DFT results

Q: What does HSE06+D3(BJ) give for the Bi_W defect in MoW2NbS8 in Imm2, #44 (substituted fraction x = 1/4)?
A: The DOS near EF (about ±0.4 eV) is 0.280 states/eV per atom.

Q: What does r2SCAN give for Li2Cr9Si16 in P1, #1 (distant dopant pair)?
A: The minimum Li–Li separation is 4.014 Å.

Q: What does PET-OMat-S (machine-learned potential) give for Au2Ag7 in C2/m, #12?
A: The cell volume per atom is 17.8 Å³/atom.

Task: estimate the PET-OMat-S (machine-learned potential) result for In2Pt3CuCe4 in Amm2, #38.
Answer: S-wave velocity of the polycrystalline material 1.806 km s⁻¹ and Debye temperature ΘD from the average sound velocity 211.4 K

Q: What does PBEsol give for the (11-20) surface of Co3Cu2Al2 in R3m (5.2 Å film)?
A: The E_vac − EF is 4.37 eV.

Task: estimate the r2SCAN result for the (010) surface of LiFeAl2O6 in C2/m (12.6 Å film) (remark: not the ground state).
Answer: maximum atom-resolved spin moment 2.562 μ_B

Task: estimate the r2SCAN result for CoAg2Cu in R3m.
Answer: cell volume per atom 14.5 Å³/atom

Task: estimate the HSE06 result for the C_N defect in a sheet of zirconium nitride chloride (substituted fraction x = 1/8).
Answer: calculated largest energy gap near the Fermi level 2.243 eV and calculated electronic gap between occupied and empty levels 0.000 eV

Task: estimate the PBEsol result for HfZr3Mn4Rh4Ge4 in P-43m.
Answer: bulk modulus B 206 GPa

Task: estimate the r²SCAN+rVV10 result for the (100) surface of ScZrSi in P4/nmm (16.0 Å film).
Answer: surface energy per unit area 1.82 J m⁻²

Q: What does PBEsol+SOC give for CdPd2Dy2 in P4/mbm, #127?
A: The magnetic moment is 1.85 μ_B/atom.

Q: What does PBEsol give for AlGa2Pd4Ca(10-10) surface in R-3m, #166 (d_slab = 3.7 Å)?
A: The surface energy per unit area is 1.32 J m⁻².

Q: What does HSE12 give for Sn2BaO3(001) surface in Imma, #74 (d_slab = 10.3 Å)?
A: The calculated VBM–CBM gap is 1.95 eV.

Q: What does PET-OMat-S (machine-learned potential) give for the neutral V_Al defect (site 2 of 3) in Al5GaP6 in R3, #146 (pure-element reservoirs, 48-atom supercell)?
A: The formation energy E_f is 5.04 eV.

Q: What does r²SCAN+D3(BJ) give for the F_O defect (site 2 of 3) in InAgSe2O8 in C2/m, #12 (substituted fraction x = 1/32) (remark: doubtful: it includes the strain energy of another functional's geometry)?
A: The energy of substitution is -0.73 eV.

Task: estimate the HSE06 result for Sn4Rb8Te19I in Cm, #8.
Answer: calculated largest energy gap near the Fermi level 0.584 eV and calculated electronic gap between occupied and empty levels 0.000 eV

Q: What does HSE06 give for Sc2MgB6(10-10) surface in P6/mmm, #191 (d_slab = 9.3 Å)?
A: The E_vac − EF is 3.87 eV.

Task: estimate the r²SCAN+D3(BJ) result for the Cd_Ag defect in ZrAg3KSe4 in P-43m, #215 (8.33% Cd doping) (remark: doubtful: the moment doesn't fit the electron count, so bands are partly filled on this k-mesh).
Answer: total spin moment ms of the cell 0.750 μ_B and maximum atom-resolved spin moment 0.104 μ_B

Q: What does r2SCAN give for the As_Te defect (site 3 of 5) in a sheet of Ga4In2Te5Se (substituted fraction x = 1/15) (remark: doubtful)?
A: The total spin moment ms of the cell is 0.500 μ_B and the maximum atom-resolved spin moment is 0.064 μ_B.

Task: estimate the PBEsol result for the Ga_In defect in InNi4Zr in F-43m, #216 (substituted fraction x = 1/4).
Answer: DOS near EF (about ±0.4 eV) 0.825 states/eV per atom

Q: What does r²SCAN-L give for Nb4ScLu3Si4 in I4mm, #107 (remark: doubtful: it includes the strain energy of another functional's geometry)?
A: The mixing energy relative to ScNbSi and LuNbSi in the P4/nmm structure is 2.876 meV atom⁻¹.

Experiment gives CeSb (Fm-3m) an ordered moment of 2.06 μB (for Ce).
Q: What does PBEsol+SOC give for cerium antimonide in Fm-3m, #225?
A: The DOS near EF (about ±0.2 eV) is 4.657 states/eV per atom, the maximum atom-resolved spin moment is 0.636 μ_B and the maximum magnitude of the site-projected orbital moment is 0.731 μ_B.

Task: estimate the HSE12s result for Pd7Au in Fm-3m.
Answer: DOS near EF (about ±0.4 eV) 1.151 states/eV per atom

Task: estimate the SevenNet-0 (machine-learned potential) result for Ca substituting for La in LaPd5P in P4/mmm (1 in 4).
Answer: energy of substitution 0.48 eV

Task: estimate the HISS result for the neutral V_Zr defect in a sheet of ordered Zr0.75Ti0.25S2 (calculated in a cell of 36 atoms).
Answer: calculated largest energy gap near the Fermi level 2.257 eV and calculated electronic gap between occupied and empty levels 2.257 eV

Q: What does r²SCAN+rVV10 give for GaIrV in P-62m, #189?
A: The DOS near EF (about ±0.2 eV) is 0.474 states/eV per atom.

Q: What does rVV10 give for TcAg2Br6 in R-3, #148?
A: The bulk modulus B is 27 GPa.

Task: estimate the r2SCAN result for TaSc6O12 in R-3, #148.
Answer: cell volume per atom 11.4 Å³/atom

Q: What does HSE06 give for the neutral Ga_Sb defect in Ga2Zr5Sb in Fmmm, #69 (pure-element reservoirs, 32-atom supercell) (remark: doubtful: it includes the strain energy of another functional's geometry)?
A: The formation energy E_f is 1.40 eV.

Q: What does r2SCAN give for a neutral Mo vacancy (site 2 of 4) in Mo4C3 in R3m (28-atom cell)?
A: The average displacement of first-nearest-neighbor atoms away from the defect site is -0.033 Å and the maximum host-atom displacement is 0.151 Å.

Q: What does PBEsol give for the O_P defect (6-fold site) in Fe6MgP4 in P-6m2, #187 (substituted fraction x = 1/12)?
A: The energy of substitution is 1.08 eV.

Task: estimate the LDA result for the Al_In defect (12-fold site) in In5CoHf in P4/mmm, #123 (substituted fraction x = 1/20).
Answer: DOS near EF (about ±0.4 eV) 0.495 states/eV per atom